[PBEsol] GeSi2 (space group Imma), at 3 GPa (remark: doubtful): electron effective mass = 0.33 m_e
[PBEsol] IrIn6Si2O8 (space group Fm-3m): volume = 15 Å³/atom
[rVV10] HfMoSe2Te2, 2D slab: theoretical band gap = 0.0 eV
[PBE] HfZr3O8 (space group Pmm2): formation energy = -3.4 eV/atom
[vdW-DF-cx] Pd4SiGe3 (space group Pm), at 5 GPa: density of states within about 0.2 eV of the Fermi level = 0.246 states/eV per atom
[PBE] Ba2FeTaO6 (barium iron tantalate) (space group P4/mmm), (001)-plane biaxial strain: -1.5% (remark: not the ground state): magnetic moment = 0.4 μB/atom
[PBEsol] Cs4V2S5 (space group Cm), (010)-plane biaxial strain: -2.4%: magnetic moment = 0.4 μB/atom
[PBE] In2Ga2PAs3 (space group R3m): volume = 26 Å³/atom
[non-SCC DFTB (tight binding)] α-quartz SiO2 (space group P3221), -1.2% biaxial strain in the (0001) plane: volume = 12 Å³/atom [measured: unstrained SiO2 (P3221): volume 12.55 Å³/atom (diffraction)]
[PET-MAD-S 1.6 (machine-learned potential)] HfSn3Se8 (space group Pm-3m), pressure: 2 GPa: volume = 25 Å³/atom
[HSE06@PBE] zinc-blende GaP (space group F-43m), on the lattice of AlP: theoretical band gap = 2.3 eV [measured: unstrained GaP (zincblende, F-43m): band gap 2.25 eV (indirect)]
[GLLB-SC] Ge3SiO8 (space group C2/m), -2.4% strain along [100], no Poisson relaxation: theoretical band gap = 4.7 eV
[PBEsol] Sc2InAlN4 (space group P4/mmm): hole mass (harmonic mean over directions) = 0.287 m_e, shear modulus (Hill average) = 139.1 GPa, Young's modulus (Hill average) = 338.9 GPa, elastic constant C11 = 417.5 GPa, elastic constant C12 = 75.01 GPa
[LDA] ZrSi2O6 (space group C222) (remark: doubtful): hole mass (harmonic mean over directions) = 1.808 m_e
[PBEsol] rhombohedral BaTiO3 (space group R3m): static dielectric constant = 49 [measured: static permittivity 500 (trigonal, 173 to 203 K, approximate, below 1e8 Hz)]
[r2SCAN] RuCo2NiSi8 (space group R3m), pressure: 7.5 GPa: theoretical band gap = 0.0 eV
[PBE+D3(BJ)] WVS2Se2 (space group P3m1), (0001)-plane biaxial strain: -1%: strain normal to the (0001) plane = 0.382 %
[LDA] AlB3N4 (space group P-6m2), pressure: 6 GPa: electron effective mass = 0.42 m_e
[PBE] Y2Fe2O3S3 (space group P-4m2): density of states within about 0.2 eV of the Fermi level = 0.650 states/eV per atom, spin polarisation near the Fermi level = -60.79 %, largest spin moment on one atom = 1.722 μB
[MACE-MPA-0 (machine-learned potential)] PtPd2NiSi4 (space group Pm) (remark: without LO-TO splitting): highest zone-center phonon = 374 cm-1
[PBE+D4] BaHg (space group Pm-3m), (001)-plane biaxial strain: +2%: volume = 37 Å³/atom
[PBE] Y2ScAsN4 (space group Pmm2), pressure: 2 GPa (remark: doubtful: the gap is so narrow that the bands may be crossed or inverted): theoretical band gap = 0.1 eV
[PBEsol] Ge3Si5 (space group P3m1), (0001)-plane biaxial strain: -1.5%: theoretical band gap = 0.2 eV
[PBEsol] MoTe2, sheet, -1.5% biaxial strain in its plane: mean distance to the nearest neighbour = 2.704 Å, height between the outermost atoms = 4.137 Å, shortest distance from Te to its first shell of neighbours = 2.670 Å, longest distance from Te to its first shell of neighbours = 2.779 Å